Calculated properties

| formula | symmetry | case | functional | remark | result | measured |
|---|---|---|---|---|---|---|
| hexagonal RbBiTe2 | P63/mmc, No. 194 | - | GGA-PBEsol | - | crystal density 6.048 g cm⁻³; avg. NN distance rNN 3.261 Å; cell parameter a 4.527 Å; length of lattice vector c 17.00 Å; average distance from the Bi site to its 6 nearest neighbors 3.140 Å | - |
| delta-titanium nitride | - | ε_[111] = +0.75%, uniaxial | MEAM (force field) | - | strain-induced change in total energy 0.767 meV atom⁻¹; applied uniaxial stress (σ > 0 for tension) 3.432 GPa | - |
| LiYAgP2 | Pmmm | - | PET-MAD-S 1.6 (machine-learned potential) | doubtful: it relaxed to a cell whose proportions differ from the given one's by over 8% | minimum optical phonon frequency ω_min at the Γ point (imaginary modes negative) 80.93 cm⁻¹ | - |
| monoclinic Ge3Sn3N8 | Cc, No. 9 | - | SevenNet-0 (machine-learned potential) | without LO-TO splitting | highest Γ-point phonon frequency 763 cm⁻¹ | - |
| tetragonal zirconium titanate (ZrTiO4) | I-4m2, No. 119 | ε_[110] = +1%, uniaxial | GW (G0W0@PBEsol) | - | calculated min. direct gap 4.176 eV | unstrained ZrTiO4 (alloy, Pbcn): band gap = 3.65 eV (diffuse reflectance at room temperature) |
| tetragonal hafnium oxide (HfO2) | P42/nmc, No. 137 | (001) in-plane biaxial strain of +2.25%, no out-of-plane cell relaxation | HSE06@PBE | - | calculated min. direct gap 6.323 eV | unstrained HfO2 (phase not stated): smallest direct gap = 5.9 eV |
| rhombohedral TlSbO3 | R-3, No. 148 | - | r²SCAN | - | electron band mass 0.74 m_0 | - |
| cubic NaLiSe | F-43m, No. 216 | - | PET-OMAD-S+D3(BJ) (machine-learned potential) | - | average volume per atom 20.9 Å³ per atom | - |
| fluorite-type CoSi2 | Fm-3m | +1% biaxial strain in the (001) plane | GGA-PBEsol | - | density of electronic states g(E) within roughly 0.2 eV on either side of the Fermi level 0.345 states/eV per atom; ⟨vF⟩ 7.433 10⁵ m/s; strain-induced change in total energy 1.811 meV atom⁻¹; average in-plane stress (σxx + σyy)/2 (tensile > 0) 2.276 GPa | - |
| cubic Mo2Ir | Fm-3m, No. 225 | keeping the Mo2Co lattice | GGA-PBE | - | density of electronic states g(E) within roughly 0.2 eV on either side of the Fermi level 0.817 states/eV per atom; ⟨vF⟩ 4.470 10⁵ m/s | - |
| KF | Fm-3m | +1% uniaxial strain along [111] | CHGNet 0.3.0 (machine-learned potential) | - | average volume per atom 20.6 Å³ per atom | unstrained KF (Fm-3m): volume = 19.11 Å³/atom (diffraction) |
| tetragonal K5Mn2FeO6 | I-42d, No. 122 | - | PBE+U | - | ΔEf -1.65 eV atom⁻¹ | - |
| monoclinic CdZnW2O8 | P2, No. 3 | ε_[001] = +1.6%, uniaxial | GGA-PBE | - | distance from tungsten to the furthest atom in its first coordination sphere 2.118 Å; mean transverse strain ε_trans -0.682 % | - |
| cubic La2CuTiS6 | Fm-3m, No. 225 | - | MACE-MPA-0 (machine-learned potential) | without LO-TO splitting | highest Γ-point phonon frequency 423 cm⁻¹ | - |
| orthorhombic TaNbS5 | Imma, No. 74 | pressure: 0.5 GPa | GGA-PBE | - | distance from tantalum to the furthest atom in its first coordination sphere 2.649 Å; ΔV/V -0.668 % | - |
| ZrGeO4 | P-4m2 | at 6 GPa | GLLB-SC | - | electron band mass 0.34 m_0 | - |